{"formula": "CrLiO₄Rb", "sg": "I4̄, No. 82", "case": "temperature: 300", "xc": "Boltzmann equation in PET-MAD, on a structure that the potential relaxed and DFT didn't", "mean width of the phonons, as a share of their frequency, at 300 K by the Boltzmann equation in a learned potential [%]": 19.79}
{"formula": "ReW (113) surface", "sg": "P4/nmm, No. 129", "xc": "DFT-r2SCAN", "surface energy [J/m2]": 3.5}
{"formula": "PaMn2", "sg": "P63/mmc", "xc": "r2SCAN, from the optical spectrum", "plasma energy of the free electrons [eV]": 2.86}
{"formula": "CoMnO₂", "sg": "I4̄2d, No. 122", "xc": "r2SCAN+U", "highest vibration at Γ, without the longitudinal shift [cm⁻¹]": 530, "share of the strongest infrared line in the strength of all [%]": 60, "strength of the strongest infrared line [km/mol per formula unit]": 1219, "strength per volume of all the infrared lines [km/mol per Å³]": 40.77, "frequency of the strongest infrared line [cm⁻¹]": 416}
{"formula": "KO₃SbSr", "sg": "P2₁3, No. 198", "xc": "DFT-r2SCAN", "volume [Å³/atom]": 21}
{"formula": "rutile-type zinc fluoride", "xc": "DFT-r2SCAN", "volume [Å³/atom]": 12, "experimental value": "volume 11.56 Å³/atom (293 K, diffraction)"}
{"formula": "I₆LiTa", "sg": "R3̄, No. 148", "xc": "DFT-HSE06", "calculated least direct gap [eV]": 1.45}
{"formula": "AuMn", "sg": "P4/mmm, No. 123", "xc": "DFT-r2SCAN", "volume [Å³/atom]": 16}
{"formula": "B1 calcium polonide", "xc": "r2SCAN+rVV10", "volume [Å³/atom]": 34}
{"formula": "Ti4MoC5", "sg": "I4/m", "xc": "DFT-PBEsol", "magnetic moment [μB/atom]": 0.0}
{"formula": "Ca8Pd", "sg": "Fm-3m", "case": "wavelength: 633, thickness: 10", "xc": "DFT-PBEsol", "mean absorption of a small sphere in water from 400 to 700 nm [μm² per μm³]": 67.2, "mean absorption of a small sphere in water from 700 to 1350 nm [μm² per μm³]": 5.9, "mean ε2 of the transitions between bands from 800 to 2500 nm": 25.9}
{"formula": "Sc4TiO8", "sg": "Cm", "xc": "DFT-r2SCAN", "electronic permittivity by r2SCAN": 4.19}
{"formula": "HMo₃V₂ (114) surface", "sg": "I4̄m2, No. 119", "xc": "DFT-PBEsol", "work function [eV]": 3.9}
{"formula": "N₂SnTh₂", "sg": "I4/mmm, No. 139", "xc": "r2SCAN+rVV10", "volume [Å³/atom]": 23}
{"formula": "Hg₂MgTe₄Zn", "sg": "I4̄2m, No. 121", "case": "temperature: 600, bands: hse06, carriers: holes, doping: 19", "xc": "r2SCAN's bands fitted to HSE06's (with spin-orbit coupling)", "band gap of the bands used, in HSE06 with spin-orbit coupling [eV]": 0.95}
{"formula": "As₂O₂S", "sg": "P2₁/c, No. 14", "xc": "r2SCAN+rVV10", "formation energy [eV/atom]": -0.9}
{"formula": "Mo₅O₈Sn (011) surface", "sg": "P2₁/c, No. 14", "xc": "DFT-r2SCAN", "surface energy [J/m2]": 0.8}
{"formula": "Os₅Ti₆Zn", "sg": "P4/mmm, No. 123", "xc": "phonons alone in r2SCAN, at 300 K", "mean free path of electrons at 300 K in r2SCAN [nm]": 36.3}
{"formula": "C₂TiV", "sg": "I4₁/amd, No. 141", "xc": "DFT-PBEsol", "formation energy [eV/atom]": -0.7}
{"formula": "AlCaCdKS₄", "sg": "Pc, No. 7", "xc": "DFT-r2SCAN", "electronic permittivity by r2SCAN": 4.27}
{"formula": "Au2GaAlO4", "sg": "P-3m1", "case": "carriers: holes", "xc": "a model fitted to full electron-phonon transport (PBEsol, on bands fitted to HSE06's, with spin-orbit coupling)", "best power factor with holes, as a mean over directions, by a model fitted to full matrix elements [μW/(cm K²)]": 60}
{"formula": "Ti5Sn2H8", "sg": "P4/mmm", "xc": "DFT-r2SCAN", "density [g/cm³]": 5.28, "energy above competing phases [meV/atom]": 21, "cohesive energy [eV/atom]": 3.70, "states at Fermi level [per eV per atom]": 0.37}
{"formula": "AgCsSe", "sg": "P4/nmm, No. 129", "xc": "r2SCAN+rVV10", "magnetic moment [μB/atom]": 0.0}
{"formula": "ZnAlON", "sg": "Pna21", "xc": "r2SCANh", "calculated band gap [eV]": 3.5}